{"compound": "C11b NbSi2", "space_group": "I4/mmm, no. 139", "system": "Ge replacing Si (GeSi), substitution level 1/18", "method": "MACE-MPA-0 (machine-learned potential)", "energy of substitution [eV]": 0.3}
{"compound": "Ag2InGaS4", "space_group": "I-4, no. 82", "system": "neutral Ag vacancy defect (VAg) (site 2 of 2), 32-atom supercell", "method": "PBE", "M_tot per cell [μB]": 0.900, "maximum site-projected spin moment [μB]": 0.040}
{"compound": "sphalerite ZnSe", "method": "PET-OMat-S+D3(BJ) (machine-learned potential)", "formation enthalpy [eV per atom]": -0.7, "measured": "formation enthalpy -160 kJ/mol (298 K, thermochemical tables)"}
{"compound": "Hf4Zr4SiCN6", "space_group": "P2/m, no. 10", "method": "r2SCAN", "average DOS within approximately ±0.4 eV of the Fermi level [states/eV per atom]": 0.299}
{"compound": "GaAl3N4", "space_group": "Cm, no. 8", "system": "(0 1 0) surface plane, thickness t = 6.3 Å", "method": "LDA", "valence band maximum below the vacuum level [eV]": 6.1}
{"compound": "LaY", "space_group": "P-6m2, no. 187", "system": "(11-20) surface plane, thickness t = 5.4 Å", "method": "SevenNet-l3i5 (machine-learned potential)", "surface energy σ [J/m^2]": 0.5}
{"compound": "CuPt-ordered GaAlAs2", "system": "(11-20) surface plane, thickness t = 8.0 Å", "method": "MACE-MPA-0 (machine-learned potential)", "surface energy σ [J/m^2]": 0.6}
{"compound": "ZrSiC2", "space_group": "P63mc, no. 186", "method": "PBEsol", "a [Å]": 3.286, "c [Å]": 11.23, "theoretical density [g/cm3]": 4.531, "nearest-neighbor distance averaged over all atoms [Å]": 1.971, "min. internuclear distance [Å]": 1.898}
{"compound": "Pb3SnSeTe3", "space_group": "P4/mmm", "method": "PBE", "remark": "doubtful", "c44 [GPa]": 15.03, "Poisson's ratio (Hill)": 0.240, "v_L (polycrystal) [km/s]": 3.158, "polycrystalline shear wave velocity [km/s]": 1.846, "Debye temperature Θ_D from the average sound velocity [K]": 189.0}
{"compound": "Ta", "system": "(111) film, t ≈ 10 Å, outermost Ta atoms replaced with Ti", "method": "LDA", "WF [eV]": 3.0}
{"compound": "Cu3Al", "space_group": "P21/m, no. 11", "system": "(0 1 0) surface plane, thickness t = 4.0 Å", "method": "PBEsol", "remark": "doubtful", "average DOS within approximately ±0.2 eV of the Fermi level [states/eV per atom]": 0.392}
{"compound": "Sr2PtAgAs2", "space_group": "P-6m2, no. 187", "method": "PBEsol", "formation enthalpy [eV per atom]": -0.9}
{"compound": "TiNiSi2", "space_group": "Pmmn, no. 59", "method": "r2SCAN", "average DOS within approximately ±0.2 eV of the Fermi level [states/eV per atom]": 0.305}
{"compound": "W4Ge3Si5", "space_group": "Amm2, no. 38", "method": "r2SCAN", "a [Å]": 3.254, "b lattice parameter [Å]": 6.511, "c [Å]": 15.89}
{"compound": "In4Se3S", "space_group": "Pmn21, no. 31", "system": "sheet, 1L", "method": "PBE+D3(BJ)", "remark": "doubtful", "conduction band minimum below the vacuum level [eV]": 4.4}
{"compound": "chalcopyrite ZnGeAs2", "method": "LDA", "remark": "doubtful: the k-points may have missed a band edge, or a crossing of bands", "theoretical electronic gap between occupied and empty levels [eV]": 0.063}